DFT results

According to mBEEF, Mg₂YSi₂ (space group P4/mmm) (-1.6% biaxial strain in the (001) plane) has a computed bandgap energy of 0.00 eV.

According to DFT-LDA, α-Ti (space group P63/mmc) (+1% uniaxial strain along [11-20], other dimensions held) has a computed bandgap energy of 0.00 eV. Experimentally, unstrained Ti (P63/mmc) has a band gap of 0 eV (a metal, no gap).

According to HSE06 hybrid DFT, Ba2CaMg6Sb6 (space group P-31m) has a computed bandgap energy of 1.42 eV.

At the HSE06 hybrid DFT level, Sn₃C (space group Imm2) shows a computed bandgap energy of 0.00 eV.

According to r2SCAN meta-GGA, YZn2Ge (space group P4/mmm) (+2.4% biaxial strain in the (001) plane) has a computed bandgap energy of 0.00 eV.

According to GW (G0W0 from HSE06), K₄Pb₂S₂TeSe (space group Pm) has a computed bandgap energy of 2.34 eV.

According to GGA-PBEsol, MgPd2O3 (space group Immm) has a computed bandgap energy of 0.00 eV.

According to HSE06 hybrid DFT, In₃As₂S (space group P-3m1) has a computed bandgap energy of 0.00 eV.